DFT results

Task: estimate the PBEsol result for orthorhombic barium magnesium fluoride (BaMgF₄) (Cmcm, orthorhombic).
Answer: calculated smallest direct gap 7.101 eV
Measurements on BaMgF4 (Cmc21) find an optical gap of 9.5 eV (absorption onset from transmission and excitation spectra).

Task: estimate the PBEsol result for trigonal Al₃AsSb₂ (P3m1, trigonal).
Answer: calculated smallest direct gap 0.386 eV

Q: What does MS1 give for tetragonal Ga₂InP₃ (I4̄m2, tetragonal) (+2.4% biaxial strain in (001), no Poisson relaxation)?
A: The calculated smallest direct gap is 1.299 eV.

Q: What does r²SCAN+D3(BJ) give for rhombohedral ordered ZnSi₀.₅Ge₀.₅Se₃ (R3, rhombohedral) (uniaxially strained by +1.5% along [0001])?
A: The calculated smallest direct gap is 0.710 eV.

Q: What does LC-ωPBE give for monoclinic HgAg₂GeS₂Te₂ (C2, monoclinic)?
A: The calculated smallest direct gap is 5.428 eV.

Q: What does HSE06 give for alpha-germanium monosulfide (+1.5% [010]/[100] shear strain)?
A: The calculated smallest direct gap is 1.752 eV.
When unstrained GeS (Pnma) is measured, the smallest direct gap is 1.6 eV (single crystal, room-temperature absorption).

Q: What does TASK give for tetragonal ordered Cd₀.₄Zn₀.₆S₀.₈Se₀.₂ (I4̄m2, tetragonal)?
A: The calculated smallest direct gap is 2.785 eV.

Task: estimate the B3LYP result for MgZn5O6 (P-3m1) (+1% uniaxial strain along [0001]).
Answer: calculated smallest direct gap 3.481 eV